Simulation summary

1. rhombohedral zinc silicon nitride (ZnSiN₂) (No. 160), at a pressure of 5 GPa: HSE06+D3(BJ) theoretical bandgap energy 2.20 eV
2. MgCd2Zn2O5 (R3m): DFT (LDA) formation enthalpy -1.59 eV atom⁻¹
3. orthorhombic Rb₄AuCl₃ (No. 65), with the lattice vectors of Rb₄AuBr₃: DFT-HSE06 theoretical bandgap energy 3.87 eV
4. tetragonal Ti₂VCu (No. 131), with the lattice vectors of Ti₂VAu: DFT-r2SCAN density of states within about 0.2 eV of the Fermi energy 0.946 states/eV per atom
5. rhombohedral Cd₅SSe₃Te (No. 160), +2.4% uniaxial deformation along [11-20]: PBE0+SOC theoretical Eg (direct) 1.130 eV, total energy per atom referenced to zero strain 2.404 meV atom⁻¹, uniaxial stress (+ tensile, − compressive) 1.094 GPa
6. orthorhombic strontium orthostannate (Sr₂SnO₄) (No. 64), at a pressure of 10 GPa: DFT-PBEsol theoretical bandgap energy 3.61 eV [observed: Sr2SnO4 (Cmce) at ambient pressure: optical gap 4.6 eV (roughly, at an unstated temperature, by optical absorption)]
7. monoclinic AgCuGa₂S₂Te₂ (No. 5): HISS average volume per atom 24.2 Å³ per atom
8. Co3N (P6322), -0.75% biaxial strain in the (11-20) plane: HISS (remark: doubtful: the cell isn't fully relaxed) average volume per atom 11.6 Å³ per atom
9. CuBS2 (I-42d), +1.5% uniaxial strain along [001]: PBEsol+D3 total energy per atom referenced to zero strain 1.107 meV atom⁻¹, uniaxial stress (+ tensile, − compressive) 1.744 GPa
10. cubic Pb₇SnSe₈ (No. 225), with the lattice vectors of Pb₇SnS₈: DFT-r2SCAN mean distance to the closest neighbouring atom 2.964 angstrom, avg. NN distance at the Se site (6 neighbors) 2.978 angstrom
11. tetragonal Ta₅Ru (No. 123): r2SCAN+SOC formation enthalpy -0.21 eV atom⁻¹
12. monoclinic Ca₂Sn₃O₈ (No. 12), +1% uniaxial deformation along [010]: DFT-r2SCAN total energy per atom referenced to zero strain 0.774 meV atom⁻¹, uniaxial stress (+ tensile, − compressive) 1.779 GPa
13. monoclinic K₄SSe (No. 12): r2SCAN-L (remark: doubtful) hole effective mass (harmonic mean over directions) 1.175 m_e
14. monoclinic CdHg₂ZnTe₄ (No. 8): DFT-HSE06 theoretical bandgap energy 0.75 eV
15. tetragonal Sr₃CaBr₈ (No. 139): SevenNet-0 (machine-learned potential) Voigt–Reuss–Hill shear modulus 9.15 GPa, Young's modulus (Voigt–Reuss–Hill average) 24.87 GPa, elastic stiffness constant C11 58.40 GPa, elastic stiffness constant C12 15.14 GPa, elastic stiffness constant C13 15.02 GPa, elastic stiffness constant C33 58.51 GPa
16. Ga3AlP2Sb2 (R3m), +2.4% uniaxial strain along [11-20]: DFT-r2SCAN average volume per atom 24.9 Å³ per atom
17. orthorhombic nitrogen (N) (No. 71): B1WC theoretical bandgap energy 9.20 eV [observed: N2 (Pa-3): optical gap 8.5 eV (film, 6 K, VUV absorption)]
18. trigonal SrCa₂F₆ (No. 162), +1.6% (0001) biaxial strain, out-of-plane dimension fixed: HSE06+BSE lowest direct exciton binding energy 1.616 eV, E_opt (first bright exciton) 6.994 eV, refractive index at 589 nm including excitonic effects 1.484
19. CsLiI2 (P4/nmm), +3% uniaxial strain along [001]: GAM (remark: without LO-TO splitting) highest optical phonon frequency at Γ 303 cm-1
20. Sr2CuPdCl8 (Fmmm): HSEsol (remark: not the ground state; doubtful) hole effective mass (harmonic mean over directions) 0.850 m_e
21. La2AsTe (R-3m), +0.5% biaxial strain in the (11-20) plane: DFT-r2SCAN average volume per atom 32.2 Å³ per atom
22. cubic KAgNaIrH₆ (No. 216): r2SCAN+D3(BJ) formation enthalpy -0.23 eV atom⁻¹
23. Ti2MoAu (Fm-3m): EAM (force field) average volume per atom 17.6 Å³ per atom
24. TaWCN (Pmn21): optB88-vdW (remark: doubtful: it includes the strain energy of another functional's geometry) formation enthalpy -0.53 eV atom⁻¹
25. rhombohedral bismuth telluride (No. 166), at a pressure of 6 GPa: rVV10 (remark: without LO-TO splitting) highest optical phonon frequency at Γ 149 cm-1 [observed: Bi2Te3 (R-3m) at ambient pressure: highest zone-centre phonon 137.6 cm⁻¹ (4 K, Raman scattering)]
26. monoclinic OsGaOCl₄ (No. 12): r2SCAN+rVV10 density of states within about 0.2 eV of the Fermi energy 0.286 states/eV per atom
27. wurtzite BeTe (P63mc): N12-SX theoretical Eg (direct) 3.492 eV [observed: BeTe (zinc blende, F-43m): smallest direct gap 4.1 eV (300 K, optical reflection)]
28. CrFe2Pd2 (I4/mmm), at 1.5 GPa: PBEsol+SOC (remark: doubtful) theoretical bandgap energy 0.00 eV
29. orthorhombic LaReSi₂ (No. 63), with the lattice vectors of LaMnSi₂: DFT-PBEsol density of states within about 0.2 eV of the Fermi energy 0.584 states/eV per atom
30. Mg5ZnO6 (P2/m): DFT-PBEsol formation enthalpy -2.59 eV atom⁻¹
31. tetragonal Cs₂MoCl₅ (No. 123): DFT-r2SCAN (remark: not the ground state; without LO-TO splitting) highest optical phonon frequency at Γ 287 cm-1
32. monoclinic MnGe₂I₆ (No. 12): rVV10 (remark: doubtful) hole effective mass (harmonic mean over directions) 1.861 m_e